{"compound": "orthorhombic Ga5N2As3", "space_group": "Imm2", "system": "at a pressure of 3 GPa", "method": "r2SCAN meta-GGA", "unit cell dimension a [Å]": 3.641, "unit-cell parameter b [Å]": 18.66, "length of lattice vector c [Å]": 5.018, "mass per unit volume [g/cm³]": 5.859, "average nearest-neighbor distance [Å]": 2.128, "minimum first-shell coordination distance d_min of N [Å]": 1.968}
{"compound": "orthorhombic CaPrCr2O6", "space_group": "Pmn21", "method": "PBE+U", "unit cell dimension a [Å]": 7.703, "unit-cell parameter b [Å]": 5.528, "length of lattice vector c [Å]": 5.423}
{"compound": "trigonal TiMo3Al2C2", "space_group": "P3m1", "system": "+1% axial strain in the [0001] direction", "method": "DFT (PBEsol)", "unit cell dimension a [Å]": 2.991, "length of lattice vector c [Å]": 13.55, "mass per unit volume [g/cm³]": 6.541, "average nearest-neighbor distance [Å]": 2.262, "minimum first-shell coordination distance d_min of Mo [Å]": 2.099, "longest Mo–neighbour distance in the first coordination sphere [Å]": 2.104}
{"compound": "hexagonal MoReTe4", "space_group": "P-6m2", "system": "at a pressure of 4 GPa", "method": "rVV10", "unit cell dimension a [Å]": 3.570, "length of lattice vector c [Å]": 13.38, "mass per unit volume [g/cm³]": 8.907, "average nearest-neighbor distance [Å]": 2.730, "minimum first-shell coordination distance d_min of Mo [Å]": 2.748, "longest Mo–neighbour distance in the first coordination sphere [Å]": 2.748}
{"compound": "orthorhombic VTiSi2", "space_group": "Cmmm", "system": "+3% axial strain in the [001] direction", "method": "r2SCAN meta-GGA", "unit cell dimension a [Å]": 3.413, "unit-cell parameter b [Å]": 4.184, "length of lattice vector c [Å]": 7.656, "mass per unit volume [g/cm³]": 4.709, "average nearest-neighbor distance [Å]": 2.536, "minimum first-shell coordination distance d_min of Si [Å]": 2.507}
{"compound": "Sn2GeSi", "space_group": "P-4m2", "system": "at 1.5 GPa", "method": "DFT (PBEsol)", "unit cell dimension a [Å]": 4.246, "length of lattice vector c [Å]": 5.988, "mass per unit volume [g/cm³]": 5.201, "average nearest-neighbor distance [Å]": 2.590, "minimum first-shell coordination distance d_min of Sn [Å]": 2.583, "longest Sn–neighbour distance in the first coordination sphere [Å]": 2.613}
{"compound": "monoclinic PdAg3Au2Sn2", "space_group": "Pm", "system": "-0.5% (010) biaxial strain", "method": "DFT (PBE)", "unit cell dimension a [Å]": 5.147, "unit-cell parameter b [Å]": 4.833, "length of lattice vector c [Å]": 6.040, "mass per unit volume [g/cm³]": 11.73, "average nearest-neighbor distance [Å]": 2.921, "minimum first-shell coordination distance d_min of Ag [Å]": 2.893}
{"compound": "KLiNb2O6", "space_group": "R3", "method": "DFT (PBE)", "unit cell dimension a [Å]": 5.357, "length of lattice vector c [Å]": 18.80, "mass per unit volume [g/cm³]": 3.496, "average nearest-neighbor distance [Å]": 1.989}
{"compound": "TaW2MoS8", "space_group": "P3m1", "system": "+3% uniaxial strain along [1-100]", "method": "r2SCAN+D3(BJ)", "unit cell dimension a [Å]": 3.275, "length of lattice vector c [Å]": 24.53, "mass per unit volume [g/cm³]": 6.694, "average nearest-neighbor distance [Å]": 2.418, "minimum first-shell coordination distance d_min of S [Å]": 2.408, "longest S–neighbour distance in the first coordination sphere [Å]": 2.464}
{"compound": "tetragonal TmCo2As2", "space_group": "P4/nmm", "method": "DFT (PBE)", "unit cell dimension a [Å]": 4.064, "length of lattice vector c [Å]": 9.378}
{"compound": "orthorhombic Mn7FeNi8", "space_group": "Fmmm", "method": "DFT (PBE)", "unit cell dimension a [Å]": 5.667, "unit-cell parameter b [Å]": 11.36, "length of lattice vector c [Å]": 12.27, "mass per unit volume [g/cm³]": 7.655, "average nearest-neighbor distance [Å]": 2.511}
{"compound": "cubic Y3TlZnP4", "space_group": "P-43m", "system": "at a pressure of 1 GPa", "method": "DFT (PBE)", "unit cell dimension a [Å]": 6.436, "mass per unit volume [g/cm³]": 4.114, "average nearest-neighbor distance [Å]": 2.629, "minimum first-shell coordination distance d_min of Zn [Å]": 2.494, "longest Zn–neighbour distance in the first coordination sphere [Å]": 2.494, "volumetric change [%]": -2.377}
{"compound": "CoPtPd2Si4", "space_group": "Pm", "system": "+2% uniaxial strain along [010]", "method": "DFT (PBEsol)", "unit cell dimension a [Å]": 5.399, "unit-cell parameter b [Å]": 3.487, "length of lattice vector c [Å]": 5.889, "mass per unit volume [g/cm³]": 8.675, "average nearest-neighbor distance [Å]": 2.354, "minimum first-shell coordination distance d_min of Si [Å]": 2.306}
{"compound": "hexagonal KVTeO4", "space_group": "P63", "method": "PBE+U", "unit cell dimension a [Å]": 5.994, "length of lattice vector c [Å]": 8.538}
{"compound": "calcite calcium carbonate", "space_group": "R-3c", "system": "at a pressure of 6 GPa", "method": "DFT (PBEsol)", "unit cell dimension a [Å]": 4.960, "length of lattice vector c [Å]": 16.05, "mass per unit volume [g/cm³]": 2.916, "average nearest-neighbor distance [Å]": 1.490, "minimum first-shell coordination distance d_min of Ca [Å]": 2.293, "longest Ca–neighbour distance in the first coordination sphere [Å]": 2.293, "expt.": "CaCO3 (calcite, R-3c) at ambient pressure: a = 4.989, c = 17.044 Å (powder, 300 K, energy-dispersive XRD), density 2.72 g/cm³"}
{"compound": "cubic ordered Ba0.5Sr0.5TiO3", "space_group": "Fm-3m", "method": "DFT (PBEsol)", "unit cell dimension a [Å]": 7.865, "mass per unit volume [g/cm³]": 5.690, "average nearest-neighbor distance [Å]": 2.129}
{"compound": "rhombohedral Rh2S3 (dirhodium trisulfide)", "space_group": "R-3c", "system": "at a pressure of 6 GPa", "method": "DFT (PBE)", "unit cell dimension a [Å]": 5.943, "length of lattice vector c [Å]": 15.57, "mass per unit volume [g/cm³]": 6.316, "average nearest-neighbor distance [Å]": 2.325, "minimum first-shell coordination distance d_min of S [Å]": 2.325, "longest S–neighbour distance in the first coordination sphere [Å]": 2.377, "expt.": "Rh2S3 (orthorhombic, Pbcn) at ambient pressure: density 6.4 g/cm³"}
{"compound": "orthorhombic CuFeCoAu", "space_group": "Pmm2", "system": "-1.6% (001) biaxial strain", "method": "DFT (PBE)", "unit cell dimension a [Å]": 2.936, "unit-cell parameter b [Å]": 2.977, "length of lattice vector c [Å]": 6.146, "mass per unit volume [g/cm³]": 11.60, "average nearest-neighbor distance [Å]": 2.517, "minimum first-shell coordination distance d_min of Au [Å]": 2.697}
{"compound": "YNi9Ga4", "space_group": "I4/mcm", "method": "DFT (PBE)", "unit cell dimension a [Å]": 7.975, "length of lattice vector c [Å]": 11.62}
{"compound": "trigonal Ti5HfCN5", "space_group": "P3m1", "method": "DFT (PBEsol)", "unit cell dimension a [Å]": 3.030, "length of lattice vector c [Å]": 14.76, "mass per unit volume [g/cm³]": 7.072, "average nearest-neighbor distance [Å]": 2.126}
{"compound": "tetragonal LaB2C2", "space_group": "P4/mbm", "system": "+1.5% axial strain in the [110] direction", "method": "DFT (PBEsol)", "unit cell dimension a [Å]": 5.411, "length of lattice vector c [Å]": 3.901, "mass per unit volume [g/cm³]": 5.366, "average nearest-neighbor distance [Å]": 1.793, "minimum first-shell coordination distance d_min of La [Å]": 2.804, "longest La–neighbour distance in the first coordination sphere [Å]": 2.876, "expt.": "unstrained LaB2C2 (P4/mbm): a = 5.402, c = 3.959 Å (diffraction)"}
{"compound": "orthorhombic ZnB4Sn", "space_group": "Pmmm", "system": "at a pressure of 4 GPa", "method": "DFT (PBEsol)", "unit cell dimension a [Å]": 3.074, "unit-cell parameter b [Å]": 3.701, "length of lattice vector c [Å]": 5.335, "mass per unit volume [g/cm³]": 6.219, "average nearest-neighbor distance [Å]": 2.019, "minimum first-shell coordination distance d_min of Sn [Å]": 2.576}
{"compound": "HfVS4", "space_group": "P-4m2", "method": "DFT (PBEsol)", "unit cell dimension a [Å]": 4.205, "length of lattice vector c [Å]": 6.107, "mass per unit volume [g/cm³]": 5.500, "average nearest-neighbor distance [Å]": 2.465}
{"compound": "monoclinic Mn2Pb3O8", "space_group": "C2", "method": "PBE+U", "unit cell dimension a [Å]": 9.430, "unit-cell parameter b [Å]": 6.407, "length of lattice vector c [Å]": 7.580, "lattice angle β of the conventional cell [degrees]": 114.0}
{"compound": "MoTe2 (molybdenum(IV) telluride)", "system": "nanosheet", "method": "DFT (PBE)", "unit cell dimension a [Å]": 3.566, "average nearest-neighbor distance [Å]": 2.743, "out-of-plane distance between the outermost atoms [Å]": 3.624, "minimum first-shell coordination distance d_min of Mo [Å]": 2.743, "longest Mo–neighbour distance in the first coordination sphere [Å]": 2.743}
{"compound": "Mo3S4Te2", "system": "nanosheet, -1.6% uniaxial strain along the shortest lattice vector", "method": "DFT (PBEsol)", "unit cell dimension a [Å]": 3.202, "unit-cell parameter b [Å]": 16.84, "average nearest-neighbor distance [Å]": 2.456, "out-of-plane distance between the outermost atoms [Å]": 3.534, "minimum first-shell coordination distance d_min of Mo [Å]": 2.380, "longest Mo–neighbour distance in the first coordination sphere [Å]": 2.706}
{"compound": "monoclinic ordered Ba0.5Ca0.5Mg2As2", "space_group": "P2/m", "method": "DFT (PBEsol)", "unit cell dimension a [Å]": 7.389, "unit-cell parameter b [Å]": 4.407, "length of lattice vector c [Å]": 7.634, "mass per unit volume [g/cm³]": 3.837, "average nearest-neighbor distance [Å]": 2.756, "lattice angle β of the conventional cell [degrees]": 90.29}
{"compound": "trigonal CoCuAl3", "space_group": "P3m1", "method": "DFT (PBEsol)", "unit cell dimension a [Å]": 4.040, "length of lattice vector c [Å]": 4.896, "mass per unit volume [g/cm³]": 4.882, "average nearest-neighbor distance [Å]": 2.410}
{"compound": "tetragonal Pd4Se", "space_group": "P-421c", "system": "+1% axial strain in the [001] direction", "method": "r2SCAN meta-GGA", "unit cell dimension a [Å]": 5.257, "length of lattice vector c [Å]": 5.753, "mass per unit volume [g/cm³]": 10.54, "average nearest-neighbor distance [Å]": 2.467, "minimum first-shell coordination distance d_min of Pd [Å]": 2.467, "longest Pd–neighbour distance in the first coordination sphere [Å]": 3.122, "expt.": "unstrained Pd4Se (P-421c): density 10.74 g/cm³ (pycnometry); unstrained Pd4Se (tetragonal, P-421c): a = 5.232, c = 5.647 Å"}
{"compound": "monoclinic Li2NiAlO4", "space_group": "C2/m", "system": "-3% (001) biaxial strain", "method": "DFT (PBEsol)", "unit cell dimension a [Å]": 9.325, "unit-cell parameter b [Å]": 2.755, "length of lattice vector c [Å]": 4.949, "mass per unit volume [g/cm³]": 4.322, "average nearest-neighbor distance [Å]": 1.929, "minimum first-shell coordination distance d_min of Al [Å]": 1.888}
{"compound": "orthorhombic ordered PbHf0.5Ti0.5O3", "space_group": "Pmm2", "system": "+0.5% (001) biaxial strain", "method": "DFT (PBEsol)", "unit cell dimension a [Å]": 4.033, "unit-cell parameter b [Å]": 7.970, "length of lattice vector c [Å]": 4.186, "mass per unit volume [g/cm³]": 9.093, "average nearest-neighbor distance [Å]": 2.040, "minimum first-shell coordination distance d_min of O [Å]": 1.763}
{"compound": "TiVO3", "space_group": "R-3", "system": "-1% biaxial strain in the (0001) plane", "method": "DFT (PBE)", "remark": "not the ground state", "unit cell dimension a [Å]": 4.988, "length of lattice vector c [Å]": 14.21, "mass per unit volume [g/cm³]": 4.779, "average nearest-neighbor distance [Å]": 1.982, "minimum first-shell coordination distance d_min of Ti [Å]": 1.972, "longest Ti–neighbour distance in the first coordination sphere [Å]": 2.079}